DFT results

VSn3S2Se6 [P3m1] was studied in rev-vdW-DF2, where its density of states within about 0.4 eV of the Fermi energy equals 0.343 states/eV per atom, its spin polarization P close to the Fermi level equals 62.03 % and its largest atomic spin magnetic moment equals 1.424 Bohr magnetons.
Lu1 Ni2 Si3 [I4/mmm, no. 139] was studied in DFT-PBEsol, where its density of states within about 0.4 eV of the Fermi energy equals 0.465 states/eV per atom.
Within DFT-PBEsol, Ag2 As1 S3 Se1 Zn1 [Cm, no. 8] (Cm order with 50% unlike pairs) is found to have a density of states within about 0.4 eV of the Fermi energy of 0.292 states/eV per atom and an energy relative to the P1 ordering of -9.575 meV/atom.
Within PBEsol+SOC, Ir1 U1 [P2_1/c, no. 14] (+4.5% uniaxial strain along [010], other dimensions held) (remark: doubtful) is found to have a density of states within about 0.4 eV of the Fermi energy of 2.447 states/eV per atom, a largest atomic spin magnetic moment of 1.092 Bohr magnetons and a highest atom-resolved orbital moment m_L in absolute value of 1.167 Bohr magnetons. Experiment gives unstrained Ir1 U1 (P21/c) an ordered moment of 0.6 μB (for U).
Within DFT-HSE06, K1 O1 S2 V2 [P4/mmm, no. 123] (-0.8% biaxial strain in the (001) plane) is found to have a density of states within about 0.4 eV of the Fermi energy of 0.140 states/eV per atom, a largest atomic spin magnetic moment of 1.804 Bohr magnetons, an energy relative to the unstrained structure of 1.878 meV/atom and an average in-plane stress (tensile positive) of -2.084 GPa.
Within DFT-PBEsol, WSi2 [Pnma] (-0.8% biaxial strain in the (001) plane) is found to have a density of states within about 0.4 eV of the Fermi energy of 0.106 states/eV per atom, an energy relative to the unstrained structure of 2.593 meV/atom and an average in-plane stress (tensile positive) of -3.746 GPa.
LuSe5 [Cmcm] (+1.5% biaxial strain in the (010) plane) was studied in TM, where its density of states within about 0.4 eV of the Fermi energy equals 0.543 states/eV per atom.
Within DFT-r2SCAN, Ga2 Y3 Zn1 [I4/mmm, no. 139] is found to have a density of states within about 0.4 eV of the Fermi energy of 0.520 states/eV per atom.
Within DFT-r2SCAN, C4 Si1 Ta2 Zr4 [C2/m, no. 12] is found to have a density of states within about 0.4 eV of the Fermi energy of 0.315 states/eV per atom.
Bi1 Cu1 Sn1 [Fddd, no. 70] was studied in DFT-PBEsol, where its density of states within about 0.4 eV of the Fermi energy equals 0.404 states/eV per atom.
Within DFT-PBEsol, Ag2 Cu3 Ni1 Sn6 [P3m1, no. 156] is found to have a density of states within about 0.4 eV of the Fermi energy of 0.374 states/eV per atom.
Within DFT-PBEsol, Fe3InSn2 [P6/mmm] (at 4 GPa) is found to have a density of states within about 0.4 eV of the Fermi energy of 0.594 states/eV per atom and a largest atomic spin magnetic moment of 1.811 Bohr magnetons.